Simulation summary

alpha-cristobalite GeO2 (P41212), Pb_Ge defect, on 1 of 8 sublattice sites | HSE06 | computed widest gap near the Fermi level: 4.185 eV | computed gap between filled and empty levels: 4.185 eV; vs lab value: undoped GeO2 (rutile, P42/mnm): band gap = 4.68 eV (10 K, optical absorption)
Zn3Mo2O9 (P21/m), Re substituting for Zn (site 3 of 3), 1 in 6 | PBE0 | computed widest gap near the Fermi level: 2.488 eV | computed gap between filled and empty levels: 2.077 eV | net spin moment of the cell: 1 μB | largest spin moment on one atom: 0.605 μB
post-perovskite F3NaZn, Vac_F (q = 0) defect (site 2 of 2), 30 atoms per supercell | HSE06 | computed widest gap near the Fermi level: 4.013 eV | computed gap between filled and empty levels: 1.156 eV | net spin moment of the cell: 1 μB | largest spin moment on one atom: 0.143 μB
Al5As4In2P3 (R3m), Sn_P defect (next to 4 Al), on 1 of 9 sublattice sites | HSE12 | computed widest gap near the Fermi level: 1.192 eV | computed gap between filled and empty levels: 0.439 eV | net spin moment of the cell: 1 μB | largest spin moment on one atom: 0.178 μB
hexagonal LaBr3 (P63/m), Se substituting for Br, 1 in 18 | DD-r²SCANH (remark: doubtful) | computed widest gap near the Fermi level: 2.698 eV; vs lab value: undoped LaBr3 (P63/m): band gap = 5.9 eV
As2Cs4Zn (R-3m), Vac_Zn (q = 0) defect, 28 atoms per supercell | B3LYP (remark: doubtful) | computed widest gap near the Fermi level: 1.076 eV
ordered Mg0.375Cd0.625Se (Pm), Vac_Se (q = 0) defect (site 4 of 6), 32 atoms per supercell | r2SCAN | computed widest gap near the Fermi level: 2.035 eV | computed gap between filled and empty levels: 2.035 eV
TlGeVCl6 (P312), neutral V interstitial, 27-atom cell | r²SCANh | computed widest gap near the Fermi level: 2.021 eV | computed gap between filled and empty levels: 0.229 eV | net spin moment of the cell: 11 μB | largest spin moment on one atom: 2.516 μB